Simulation summary

At the LAK level, Ge2BiSb3Te8 (C222) shows a calculated E_g of 0.00 eV.
According to PET-OMat-S (machine-learned potential), HfPtSi₂ (Pmn2₁) (biaxially strained by -1.5% in the (100) plane) has a V/N of 15.5 Å³ per atom.
At the PBEsol level, Sb₂WO₆ (Aea2) (biaxially strained by -2% in the (010) plane) shows a calculated direct gap E_g,dir of 0.874 eV. In experiments on Sb2WO6 (P-1), the band gap is 2.42 eV (nanostructure, UV-vis absorption edge of a suspension).
At the EAM (force field) level, NiAgAl3 (P3m1) (+3.6% biaxial strain in the (0001) plane) shows a V/N of 17.6 Å³ per atom.
According to PBE, tetragonal perovskite SrRuO₃ (I4/mcm) (+3% [110] uniaxial strain) has an average Poisson strain of -0.731 %.
According to PBEsol, Ni₂AsI (R3m) (remark: without LO-TO splitting) has a highest-frequency Γ mode without LO–TO splitting of 274 1/cm.
At the HSE06@PBE level, SnF₂ (Fm3̄m) shows a calculated direct gap E_g,dir of 4.604 eV.
According to PBE, LiSrIn3P4 (P-43m) (remark: without LO-TO splitting) has a highest-frequency Γ mode without LO–TO splitting of 376 1/cm.
At the r2SCAN level, MoCo₂B₄ (Immm) (-3% [001] uniaxial strain) shows an average DOS within approximately ±0.2 eV of the Fermi level of 0.248 states/eV per atom, a strain energy of 13.95 meV per atom and a uniaxial stress (+ tensile, − compressive) of -18.68 GPa.
At the PBEsol level, Sn₃Ge₃N₈ (Pm) (remark: doubtful) shows a m_h* (harmonic average over directions) of 1.577 m₀.
At the PET-OMAD-S (machine-learned potential) level, W₆Ag (Fmmm) (biaxially strained by +0.8% in the (100) plane) shows a V/N of 15.9 Å³ per atom.
According to r2SCAN, wurtzite InP (P63mc) has a calculated E_g of 1.10 eV. As measured, InP (P63mc) has a band gap of 1.42 eV (nanostructure, 300 K, photoluminescence).
At the PBE level, MoCr2Sn6 (C222) shows a net spin moment of 0.57 μ_B/atom.
At the PBE level, B2 BeNi (biaxially strained by -1.6% in the (001) plane) shows an average DOS within approximately ±0.2 eV of the Fermi level of 0.399 states/eV per atom, an average band velocity magnitude at E_F of 5.284 10⁵ m/s and an average in-plane normal stress (+ tensile, − compressive) of -1.605 GPa.
According to PBE, TiO₂ (Fm3̄m) (keeping the ZrO₂ lattice) (remark: without LO-TO splitting) has a highest-frequency Γ mode without LO–TO splitting of 427 1/cm. As measured, unstrained TiO2 (rutile, P42/mnm) has a highest zone-centre phonon of 826 cm⁻¹ (single crystal, B2g mode).
At the LDA level, YScAl₂N₄ (Pmm2) shows a V/N of 10.4 Å³ per atom.